DFT results

| Crystal | Symmetry | System | experimental value | Theory | Cell volume per atom [Å3/atom] |
|---|---|---|---|---|---|
| WN₂ | P6̄m2, No. 187 | - | WN2 (R-3m): volume 13.18 Å³/atom (diffraction) | DFT (PBEsol) | 9.4 |
| CsCl-type CaTl | Pm-3m | - | volume 28.47 Å³/atom (diffraction) | DFT-LDA | 26.9 |
| W2MoTaN4 | P3m1 | - | - | DFT (PBE) | 10.3 |
| Cs₃As | Fm3̄m, No. 225 | at 2 GPa | Cs3As (P63cm) at ambient pressure: volume 46.77 Å³/atom (293 K, diffraction) | DFT-LDA | 35.1 |
| CsNbWO₆ | Imma, No. 74 | - | - | DFT (r2SCAN) | 15.6 |
| YSc₂In₂N₅ | R3m, No. 160 | -0.75% uniaxial strain along [1-100] | - | SevenNet-l3i5+D3(BJ) (machine-learned potential) | 12.5 |
| ZrTiSe4 | P2/m | +1% biaxial strain in the (100) plane | unstrained ZrTiSe4 (P2/m): volume 23.13 Å³/atom (diffraction) | DFT-LDA | 22.2 |
| ordered CdSe₀.₇₅S₀.₂₅ | P4̄3m, No. 215 | +1% biaxial strain in the (001) plane | - | Stillinger-Weber (force field) | 27.3 |
| Er₃Mn₂Ge₃ | Cmcm, No. 63 | - | - | DFT (PBE) | 19.8 |
| NbW₃Se₈ | P6̄m2, No. 187 | - | - | GFN1-xTB (tight binding) | 18.6 |
| Nb₅N₆ | P6₃/mcm, No. 193 | -3% biaxial strain in the (0001) plane | unstrained Nb5N6 (P63/mcm): volume 11.02 Å³/atom (diffraction) | DFT (r2SCAN) | 10.6 |
| ordered W₀.₅Mo₀.₅N | P3̄m1, No. 164 | +1% biaxial strain in the (0001) plane | - | DFT (PBEsol) | 10.0 |